{"compound": "ilmenite CoMnO3", "system": "uniaxially strained by -3% along [0001]", "method": "PBEsol", "a [Å]": 4.860, "unit-cell edge length c [Å]": 13.24, "mass density [g/cm3]": 5.953, "nearest-neighbor distance averaged over all atoms [Å]": 1.871, "shortest center-to-vertex distance in the O coordination polyhedron [Å]": 1.859, "maximum first-shell bond length around oxygen [Å]": 2.099, "lab value": "unstrained CoMnO3 (ilmenite, R-3): a = 4.933, c = 13.71 Å (298 K)"}
{"compound": "monoclinic MnBi2Se4", "space_group": "C2/m, No. 12", "system": "(001) in-plane biaxial strain of -1.5%", "method": "PBEsol", "a [Å]": 12.86, "b [Å]": 3.961, "unit-cell edge length c [Å]": 15.21, "mass density [g/cm3]": 7.452, "nearest-neighbor distance averaged over all atoms [Å]": 2.680, "shortest center-to-vertex distance in the Mn coordination polyhedron [Å]": 2.549, "lab value": "MnBi2Se4 (C2/m): a = 13.319, b = 4.07, c = 15.179 Å (powder, X-ray diffraction, on the paper's own axes)"}
{"compound": "tetragonal IrRhAl2", "space_group": "P4/mmm, No. 123", "method": "r2SCAN", "a [Å]": 2.984, "unit-cell edge length c [Å]": 5.977, "mass density [g/cm3]": 10.89, "nearest-neighbor distance averaged over all atoms [Å]": 2.581, "shortest center-to-vertex distance in the Ir coordination polyhedron [Å]": 2.595, "maximum first-shell bond length around iridium [Å]": 2.595}
{"compound": "CoSn2", "space_group": "I4/mcm", "method": "PBEsol", "a [Å]": 6.278, "unit-cell edge length c [Å]": 5.399, "mass density [g/cm3]": 9.249, "nearest-neighbor distance averaged over all atoms [Å]": 2.701, "shortest center-to-vertex distance in the Co coordination polyhedron [Å]": 2.700, "maximum first-shell bond length around cobalt [Å]": 2.702, "lab value": "a = 6.361, c = 5.45 Å (tetragonal)"}
{"compound": "hexagonal Li2AuAgSn2", "space_group": "P-6m2, No. 187", "system": "(0001) in-plane biaxial strain of -1%", "method": "LDA", "a [Å]": 4.586, "unit-cell edge length c [Å]": 5.962, "mass density [g/cm3]": 8.503, "nearest-neighbor distance averaged over all atoms [Å]": 2.754, "shortest center-to-vertex distance in the Sn coordination polyhedron [Å]": 2.648, "maximum first-shell bond length around tin [Å]": 3.042}
{"compound": "tetragonal NiCuAl", "space_group": "I-4m2, No. 119", "method": "PBE", "a [Å]": 3.980, "unit-cell edge length c [Å]": 5.460, "mass density [g/cm3]": 5.731, "nearest-neighbor distance averaged over all atoms [Å]": 2.413}
{"compound": "Cd3Se2Te", "space_group": "P3m1", "method": "PBE", "a [Å]": 4.489, "unit-cell edge length c [Å]": 10.99, "mass density [g/cm3]": 5.389, "nearest-neighbor distance averaged over all atoms [Å]": 2.713, "shortest center-to-vertex distance in the Te coordination polyhedron [Å]": 2.816, "maximum first-shell bond length around tellurium [Å]": 2.865}
{"compound": "tetragonal InGa2AlP4", "space_group": "P-4m2, No. 115", "method": "PBEsol", "a [Å]": 3.921, "unit-cell edge length c [Å]": 11.15, "mass density [g/cm3]": 3.924, "nearest-neighbor distance averaged over all atoms [Å]": 2.387}